{"compound": "FSeTl3", "space_group": "P2_1/m, monoclinic", "method": "r2SCAN+rVV10 shifted to the HSE06 gap", "n(0)": 3.08, "ε_inf": 9.49, "refractive index at 589 nm": 3.68, "long-wavelength Δn": 0.384, "birefringence value (Δn) at λ = 589 nm": 0.747, "energy at which direct absorption first reaches 1 per micrometre [eV]": 1.48}
{"compound": "YRhGaAl4", "space_group": "P4/mmm", "method": "r2SCAN", "V/N [Å³ per atom]": 17.9}
{"compound": "BiCrO4", "space_group": "Fddd, orthorhombic", "method": "r2SCAN+U", "plasma frequency [eV]": 0.39, "root-mean-square Fermi velocity [×10⁵ m/s]": 1.05, "interconnect figure of merit ρλ [×10⁻¹⁶ Ω m²]": 380, "smallest principal plasma frequency [eV]": 0.24, "highest plasma frequency ω_p in any direction [eV]": 0.53, "best-axis ρλ [×10⁻¹⁶ Ω m²]": 226}
{"compound": "BaNb2O11V2", "space_group": "R-3m, rhombohedral", "method": "r2SCAN", "electron effective mass for density of states calculations [mₑ]": 1.9, "300 K effective density of conduction-band states N_C [cm⁻³]": 6.5e+19, "energy separation between the two lowest conduction bands [eV]": 0.00, "effective hole mass [mₑ]": 2.3, "DOS effective mass m*_DOS (holes) [mₑ]": 3.4, "N_v at 300 K [cm⁻³]": 1.6e+20}
{"compound": "InKSe2", "space_group": "C2/c, monoclinic", "method": "HSE06", "calculated VBM–CBM gap [eV]": 2.53, "measured": "InKSe2 (C2/c): band gap 2.71 eV (film, UV/visible spectroscopy)"}
{"compound": "AmO6Sr2U", "space_group": "P2_1/c, monoclinic", "method": "r2SCAN+U", "U–O nearest-neighbor distance [Å]": 2.14, "Am–O nearest-neighbor distance [Å]": 2.33, "Sr–O nearest-neighbor distance [Å]": 2.50}
{"compound": "K3Sn2Te6U", "space_group": "C2/m, monoclinic", "method": "r2SCAN+rVV10", "E(VB) − E(VB−1) in the spin channel of the valence-band maximum [eV]": 0.08}
{"compound": "N2OZr2", "space_group": "Cm, monoclinic", "method": "r2SCAN", "splitting of the top two valence bands [eV]": 0.04}
{"compound": "CaCl2HNa", "space_group": "P4/nmm, tetragonal", "method": "r2SCAN shifted to the HSE06 gap", "refractive index for 589 nm light polarised normal to the c axis": 1.76, "refractive index n_c at 589 nm": 1.75}
{"compound": "Mn6N2NiPd", "space_group": "P4/mmm, tetragonal", "method": "r2SCAN", "2p-projected electron count per N site in the occupied bands": 4.4, "occupied N 2p band center relative to the Fermi level [eV]": -6.36}
{"compound": "Ge2Pt2Sr", "space_group": "P4/nmm, tetragonal", "method": "r2SCAN", "EFG tensor eigenvalue V_zz for Sr [×10²¹ V/m²]": 0.97, "Sr-site field-gradient asymmetry parameter": 0.00, "magnitude of C_Q(Sr) [MHz]": 7.16, "maximum strontium nuclear quadrupole resonance (NQR) frequency [MHz]": 1.19}
{"compound": "GaHf2Ni2Sb", "space_group": "I-42d, tetragonal", "method": "r2SCAN", "4p-projected electron count per Ga site in the occupied bands": 2.6, "band center ε_4p − E_VBM of occupied Ga states [eV]": -2.06, "5s-projected electron count per Sb site in the occupied bands": 1.5, "band center ε_5s − E_VBM of occupied Sb states [eV]": -10.36, "5p-projected electron count per Sb site in the occupied bands": 3.7, "band center ε_5p − E_VBM of occupied Sb states [eV]": -3.73}